Q: What does DFT-PBEsol give for Sn₃Pt₂ (No. 194)?
A: The mean atomic volume is 21.4 Å^3/atom.
Experiment gives it a volume of 21.08 Å³/atom (diffraction).

Task: estimate the DFT-PBEsol result for lonsdaleite (C) (No. 194).
Answer: mean atomic volume 5.6 Å^3/atom
Experiment gives it a volume of 5.66 Å³/atom (diffraction).

Task: estimate the DFT-PBEsol result for CsPbCl2Br (P4/mmm).
Answer: mean atomic volume 37.1 Å^3/atom

Q: What does DFT-r2SCAN give for Nb₄ScLaK₂O₁₂ (No. 139)?
A: The mean atomic volume is 12.9 Å^3/atom.

Q: What does DFT-PBEsol give for double perovskite TiLa₂MgO₆?
A: The mean atomic volume is 12.1 Å^3/atom.
When it is measured, the volume is 12.10 Å³/atom (diffraction).

Q: What does rev-vdW-DF2 give for Bi₂MnP₂I₂ (No. 166)?
A: The mean atomic volume is 27.7 Å^3/atom.

Task: estimate the SevenNet-l3i5 (machine-learned potential) result for MgCd2Zn2Te5 (Imm2).
Answer: mean atomic volume 33.2 Å^3/atom

Task: estimate the BLYP result for Hf₂AlCuO₆ (No. 146).
Answer: mean atomic volume 11.6 Å^3/atom

Q: What does PET-MAD-S 1.6+D3(BJ) (machine-learned potential) give for Bi₂O₂Se (No. 139)?
A: The mean atomic volume is 18.2 Å^3/atom.
In the lab, it shows a volume of 18.49 Å³/atom (diffraction).

Task: estimate the PET-MAD-S 1.6 (machine-learned potential) result for Pd₂PbAs₂ (No. 129).
Answer: mean atomic volume 19.9 Å^3/atom

Task: estimate the DFT-PBEsol result for HfZr (P-6m2).
Answer: mean atomic volume 22.1 Å^3/atom

Task: estimate the PET-OMAD-S+D3(BJ) (machine-learned potential) result for BiSb₃Se₄Te₂ (No. 6).
Answer: mean atomic volume 26.8 Å^3/atom

Task: estimate the PET-OMat-S (machine-learned potential) result for W₂Ta (No. 69).
Answer: mean atomic volume 16.8 Å^3/atom

Task: estimate the DFT-PBEsol result for YNi3Rh2 (P6/mmm).
Answer: mean atomic volume 14.4 Å^3/atom

Task: estimate the DFT-PBEsol result for CaSrPBr (No. 123).
Answer: mean atomic volume 27.3 Å^3/atom

Q: What does SevenNet-l3i5 (machine-learned potential) give for ordered Ge₀.₇₅Sn₀.₂₅ (No. 156)?
A: The mean atomic volume is 26.5 Å^3/atom.